KTmS2 (R-3m): theory against experiment

### Lattice constant a
| source | value | notes |
|---|---|---|
| DFT-PBEsol | 3.975 Å | calculated |
| measured | 3.997 Å | α-NaFeO2 type, X-ray diffraction |

### Volume
| source | value | notes |
|---|---|---|
| DFT (r2SCAN) | 25.02 Å³/atom | calculated |
| hybrid DFT (HSE06) | 25.14 Å³/atom | calculated |
| PET-OMat-S (machine-learned potential) | 25.48 Å³/atom | calculated |
| r2SCAN+rVV10 | 24.6 Å³/atom | calculated |
| DFT-PBEsol | 24.61 Å³/atom | calculated |
| measured | 24.92 Å³/atom | 293 K, diffraction |

### Lattice constant c
| source | value | notes |
|---|---|---|
| DFT-PBEsol | 21.59 Å | calculated |
| measured | 21.84 Å | α-NaFeO2 type, X-ray diffraction |
| measured | 21.841 Å | single crystal, single-crystal X-ray diffraction |